Simulation summary

MnPt7 [R-3m]
functional: DFT-PBEsol
E_f: -0.2 eV/atom

TlSe-type InGaSe2 [I4/mcm], started as I4cm
functional: DFT-r2SCAN
E_f: -0.6 eV/atom

In5N2PAs2 [Imm2]
functional: DFT-PBEsol
DOS within ~0.2 eV of E_F: 0.040 states/eV per atom

Fr2AsOF5 [I4mm]
functional: r²SCAN+D4
average electron effective mass: 0.66 m₀

RbMgNaTe2 [I-4m2]
functional: AM05
remark: without LO-TO splitting
maximum zone-center phonon frequency (no LO-TO splitting): 239 cm⁻¹

orthorhombic HgO
functional: rev-vdW-DF2
cell volume per atom: 17 Å³/atom
experimental value: volume 16.07 Å³/atom (diffraction)

monoclinic YNbO4, -2.25% biaxial strain parallel to (010)
functional: DD-RSH-CAM
calculated E_g: 6.4 eV
experimental value: unstrained YNbO4 (C2/c): band gap 4.4 eV (transmittance)

C4H3BrN2 [P2_1/c], at p = 4 GPa
functional: PET-OMat-S+D3(BJ) (machine-learned potential)
cell volume per atom: 10 Å³/atom
experimental value: C4H3BrN2 (P21/c) at ambient pressure: volume 12.61 Å³/atom (193 K, diffraction)

LaInHgS3 [Cmcm]
functional: DFT-PBEsol
hole effective mass (harmonic mean over directions): 0.518 m₀

Zr3PbC [Cmcm]
functional: DFT-r2SCAN
cell volume per atom: 20 Å³/atom

La2NiCu [Amm2], sheared by +6.75% between the [100] and [001] axes
functional: DFT-PBEsol
calculated E_g: 0.0 eV

Sn5SSe9 [P3m1]
functional: r²SCAN+D3(BJ)
bulk modulus B_0: 32 GPa